First-principles data

We ran HSE06@PBE on KCdCO3F (space group P-6m2) (at 1.5 GPa) and found that its theoretical direct band gap is 3.871 eV. Experimentally, KCdCO3F (P-6m2) at ambient pressure has an optical gap of 5.11 eV (powder, diffuse reflectance). We ran HSE06 on tetragonal Y2P (space group P4/nmm, No. 129) (remark: without LO-TO splitting) and found that its ω_max(Γ) is 263 1/cm. We ran HSE06+D3 on monoclinic C5H5FIN (space group P2_1/m, No. 11) and found that its average volume per atom is 14.0 Å³ per atom. We ran r²SCAN on orthorhombic InCa3 (space group Cmcm, No. 63) and found that its heat of formation is -0.32 eV/atom.